Computed values

tetragonal Os$_2$CaSi$_2$ (I4/mmm, No. 139) by r2SCAN meta-GGA => energy of formation -0.59 eV/atom
monoclinic LiGdAg2Ir2(SO4)6 (Cc) by HSE06 hybrid DFT => calculated least direct gap 4.09 eV
trigonal Cs$_2$C$_{13}$As$_3$ (P$\bar{3}$, No. 147), (0001) facet by r²SCAN+rVV10 => surface energy 0.10 J/m2
tetragonal Cs$_3$OPF$_6$ (P4/mbm, No. 127) by r²SCAN+rVV10 => net moment 0.00 μB/atom
monoclinic Ti$_4$F$_{15}$ (P2$_1$, No. 4), (20$\bar{1}$) facet by r²SCAN+U+rVV10 => surface energy 0.23 J/m2
tetragonal Ca$_4$GeSi (P4/mmm, No. 123) by r2SCAN meta-GGA => bulk modulus 39 GPa
VSiAs (Pnma) by GGA-PBEsol => volume 14.0 Å³/atom
triclinic Zr$_{11}$Hf$_{24}$Bi$_2$Ge$_{11}$O$_{96}$ (P1, No. 1) by r2SCAN meta-GGA => density 8.42 g/cm³
monoclinic La$_{12}$OCl$_{34}$ (Pm, No. 6) by an estimate of Ce³⁺'s light (r²SCAN+U ΔSCF and a learned potential's force constants) => estimated Stokes shift of Ce³⁺ 0.10 eV, estimated width of each of Ce³⁺'s two emission bands at 300 K 127 meV
monoclinic In$_7$HgCu$_7$BaO$_{16}$ (C2/m, No. 12), (010) facet by r2SCAN meta-GGA => surface energy 0.78 J/m2
La4Er2O9 (C2/m) by HSEsol => volume 15.3 Å³/atom
tetragonal Hg$_2$Pd$_9$Ca (I4/mmm, No. 139), (114) facet by r2SCAN meta-GGA => work function 4.42 eV
S-phase Al$_2$CuMg, slab: large by RPBE => adsorption energy of Cl by RPBE -1.70 eV, adsorption energy of OH by RPBE -1.44 eV, adsorption energy of Cl less that of OH by RPBE -0.26 eV
rhombohedral Pt$_8$AsTe$_7$ (R3m, No. 160), (0001) facet by the study of adsorption in HSE06+D4 (starting from r²SCAN's structures) => adsorption energy of H by HSE06+D4 -0.08 eV
tetragonal W$_4$TaGeB$_2$ (I4/mcm, No. 140), (001) facet by r2SCAN meta-GGA => work function 4.56 eV
rhombohedral Fe$_6$GeSb$_3$ (R3m, No. 160) by r2SCAN meta-GGA => net moment 1.50 μB/atom
orthorhombic Ga$_3$Cl$_7$ (trigallium heptachloride) (Pna2$_1$, No. 33) by r²SCAN+rVV10 => net moment 0.00 μB/atom
monoclinic NaSbSe$_2$ (P2$_1$/c, No. 14), (001) facet by r²SCAN+rVV10 => ionization energy 5.11 eV
orthorhombic Fe$_2$PN$_3$ (Cmc2$_1$, No. 36), (100) facet by r2SCAN meta-GGA (remark: may be polar) => surface energy 1.78 J/m2
trigonal Hf$_5$PtMg$_6$I$_{36}$ (P321, No. 150), (0001) facet by r2SCAN meta-GGA => surface energy 0.03 J/m2
NaCd26Se26At (F-43m) by HSE06 hybrid DFT => calculated band gap 1.48 eV
CoAlSi2Te6 (R3) by HSE06 hybrid DFT => calculated least direct gap 1.74 eV
rhombohedral AcLi$_6$Sb$_3$ (R$\bar{3}$m, No. 166) by r2SCAN meta-GGA => energy of formation -0.91 eV/atom
tetragonal MgBiSbO$_6$ (P4$_2$nm, No. 102) by r²SCAN+rVV10 => volume 11.9 Å³/atom